DFT results

[PBEsol] PtS (P42/mmc), at 7.5 GPa: second-order elastic constant C33 = 389.4 GPa, second-order elastic constant C44 = 22.18 GPa, ν (Hill average) = 0.427, aggregate compressional wave velocity VP = 4.506 km s⁻¹, transverse elastic wave velocity in the polycrystal = 1.608 km s⁻¹, Debye temperature from elastic wave velocities = 209.9 K
[r2SCAN] HfTiC2 (P4/nmm): second-order elastic constant C33 = 520.1 GPa, second-order elastic constant C44 = 181.9 GPa, ν (Hill average) = 0.194, aggregate compressional wave velocity VP = 7.401 km s⁻¹, transverse elastic wave velocity in the polycrystal = 4.558 km s⁻¹, Debye temperature from elastic wave velocities = 665.2 K
[PBEsol] Hf₂ZrCN₂ (#164): second-order elastic constant C33 = 467.2 GPa, second-order elastic constant C44 = 202.4 GPa, direction-averaged Drude plasma frequency = 7.313 eV, bare in-plane plasma frequency ωp,ab = 7.434 eV, intraband plasma frequency ωp (E ∥ c) = 7.064 eV, ⟨ρλ⟩ (orientational average) = 8.750 10⁻¹⁶ Ω m²
[PBEsol] xenotime-type LuPO₄, at 6 GPa: second-order elastic constant C33 = 414.3 GPa, second-order elastic constant C44 = 86.72 GPa, ν (Hill average) = 0.324, aggregate compressional wave velocity VP = 6.546 km s⁻¹, transverse elastic wave velocity in the polycrystal = 3.343 km s⁻¹, Debye temperature from elastic wave velocities = 500.6 K [lab value: LuPO4 (I41/amd) at ambient pressure: C33 = 382 GPa (Brillouin scattering), C44 = 84.6 GPa (Brillouin scattering), Poisson's ratio = 0.31 (Hill average of elastic constants measured by Brillouin scattering), longitudinal speed of sound = 6.4 km/s (as a Hill average, from the elastic constants), transverse speed of sound = 3.351 km/s (single crystal, Hill average of earlier measured single-crystal elastic constants), Debye temperature = 495 K (as a Hill average, from the elastic constants)]
[PBEsol] MoSi3C4 (P3m1): second-order elastic constant C33 = 511.8 GPa, second-order elastic constant C44 = 108.4 GPa, ν (Hill average) = 0.238, aggregate compressional wave velocity VP = 9.767 km s⁻¹, transverse elastic wave velocity in the polycrystal = 5.723 km s⁻¹, Debye temperature from elastic wave velocities = 852.1 K
[PBEsol] matlockite (PbFCl) (P4/nmm): second-order elastic constant C33 = 70.69 GPa, second-order elastic constant C44 = 20.66 GPa, ν (Hill average) = 0.336, aggregate compressional wave velocity VP = 3.423 km s⁻¹, transverse elastic wave velocity in the polycrystal = 1.701 km s⁻¹, Debye temperature from elastic wave velocities = 210.2 K
[PBEsol] defect chalcopyrite ZnAl₂Se₄: second-order elastic constant C33 = 65.09 GPa, second-order elastic constant C44 = 36.29 GPa, ν (Hill average) = 0.250, aggregate compressional wave velocity VP = 4.190 km s⁻¹, transverse elastic wave velocity in the polycrystal = 2.421 km s⁻¹, Debye temperature from elastic wave velocities = 279.0 K
[PBEsol] In₂GaN₃ (#164), +1% biaxial strain in the (0001) plane: second-order elastic constant C33 = 370.1 GPa, second-order elastic constant C44 = 100.0 GPa, strain energy Es = 2.674 meV atom⁻¹, mean in-plane stress σ∥ (positive = tensile) = 4.141 GPa, ν (Hill average) = 0.300, aggregate compressional wave velocity VP = 5.974 km s⁻¹
[PBEsol] Sr₂NH (#166): second-order elastic constant C33 = 63.87 GPa, second-order elastic constant C44 = 25.42 GPa, ν (Hill average) = 0.213, aggregate compressional wave velocity VP = 4.579 km s⁻¹, transverse elastic wave velocity in the polycrystal = 2.766 km s⁻¹, Debye temperature from elastic wave velocities = 340.2 K
[PBEsol] PtAl₄ (#139): second-order elastic constant C33 = 209.4 GPa, second-order elastic constant C44 = 47.15 GPa, direction-averaged Drude plasma frequency = 7.399 eV, bare in-plane plasma frequency ωp,ab = 8.126 eV, ⟨ρλ⟩ (orientational average) = 9.406 10⁻¹⁶ Ω m², (ρλ)_ab = 7.774 10⁻¹⁶ Ω m²
[PBE] CdZnS₂ (#156): second-order elastic constant C33 = 114.8 GPa, second-order elastic constant C44 = 19.76 GPa, ν (Hill average) = 0.330, aggregate compressional wave velocity VP = 4.538 km s⁻¹, transverse elastic wave velocity in the polycrystal = 2.287 km s⁻¹, Debye temperature from elastic wave velocities = 268.6 K
[PBEsol] 2H-SiGe, -2.4% biaxial strain in the (0001) plane: second-order elastic constant C33 = 208.4 GPa, second-order elastic constant C44 = 44.73 GPa, strain energy Es = 16.70 meV atom⁻¹, mean in-plane stress σ∥ (positive = tensile) = -5.388 GPa, ν (Hill average) = 0.246, aggregate compressional wave velocity VP = 6.526 km s⁻¹